DFT results

Within DFT-PBEsol, Ba3Zr2TiO9 (P4/mmm, no. 123) is found to have a theoretical minimum direct band gap of 2.034 eV.
Within HSE06@PBE, SnSiO4 (Cc, no. 9) (-1.5% uniaxial strain along [100], other dimensions held) is found to have a theoretical minimum direct band gap of 4.659 eV.
Within DFT-r2SCAN, Mg4GeSnO8 (P2/m, no. 10) (on the lattice of Mg4HfSnO8) is found to have a theoretical minimum direct band gap of 3.256 eV.
NaLiCu2Se2 (P4mm, no. 99) was studied in WC, where its theoretical minimum direct band gap equals 0.375 eV.
Within DFT (LDA), tungsten disulfide (WS2) (P63/mmc, no. 194) (+3.6% biaxial strain in the (0001) plane) is found to have a theoretical minimum direct band gap of 1.390 eV. In experiments on unstrained WS2 (P63/mmc), the smallest direct gap is 1.97 eV (spectroscopic ellipsometry).
Sn2SSe3 (P-3m1) (-1% uniaxial strain along [1-100]) was studied in PBE+D3(BJ), where its theoretical minimum direct band gap equals 0.861 eV.
Within WC, Hf2Zr3O10 (R-3m, no. 166) is found to have a theoretical minimum direct band gap of 3.541 eV.
Within DFT-PBEsol, Pb4Mg2Se4TeS (Amm2, no. 38) is found to have a theoretical minimum direct band gap of 0.566 eV.